DFT results

Within TPSS, TaSi (#62) is found to have a cell volume per atom of 15 Å^3/atom.
Li2TlI3 (P-4m2) (at 1 GPa) was studied in SCAN, where its cell volume per atom equals 33 Å^3/atom.
Within HSE06, SrMg2In (#216) is found to have a cell volume per atom of 27 Å^3/atom.
Tl2SnMg2Te4 (#12) was studied in r2SCAN, where its cell volume per atom equals 34 Å^3/atom.
Within HSE06, Ca2ZrTiN4 (P2/m) (at 4 GPa) is found to have a cell volume per atom of 12 Å^3/atom.
PdPt2Pb2 (#166) was studied in HSE06, where its cell volume per atom equals 21 Å^3/atom.
Cd3Cu (#123) was studied in PET-OMAD-S (machine-learned potential), where its cell volume per atom equals 18 Å^3/atom.
Ga2AlPAs2 (I-4m2) was studied in GFN1-xTB (tight binding), where its cell volume per atom equals 23 Å^3/atom.
Within r2SCAN, RhNiSi4 (R-3m) is found to have a cell volume per atom of 14 Å^3/atom.
TaMoRhPt (Pmmm) was studied in PET-OMat-S (machine-learned potential), where its cell volume per atom equals 16 Å^3/atom.
TlInPBi (#9) was studied in MACE-MPA-0 (machine-learned potential), where its cell volume per atom equals 33 Å^3/atom.
Within mBEEF, Nb3Mo3Al2 (#155) is found to have a cell volume per atom of 16 Å^3/atom.
LaCu2Zn2B (P4/mmm) was studied in LAK, where its cell volume per atom equals 17 Å^3/atom.
Within HSEsol, AlCu (#191) (-2.4% [1-100] uniaxial strain) is found to have a cell volume per atom of 15 Å^3/atom. In the lab, unstrained AlCu (C2/m) shows a volume of 14.03 Å³/atom (diffraction).
Within r2SCAN+D3(BJ)-ATM, K2Li2SnSe4 (C2/m) is found to have a cell volume per atom of 24 Å^3/atom.
K3NaMoWO8 (#156) (+0.5% [11-20] uniaxial strain) was studied in r2SCAN+D3(BJ)-ATM, where its cell volume per atom equals 17 Å^3/atom.